Measurements on MnPt3 (Pm-3m) find a saturation moment per atom of 1.01 μB.
Task: estimate the optB88-vdW result for L12 MnPt3 in Pm-3m (spins ferromagnetic).
Answer: magnetic moment 1.1 μB/atom

Q: What does LDA give for HfO5W in Amm2 (remark: doubtful)?
A: The density of states within about 0.2 eV of the Fermi level is 0.101 states/eV per atom.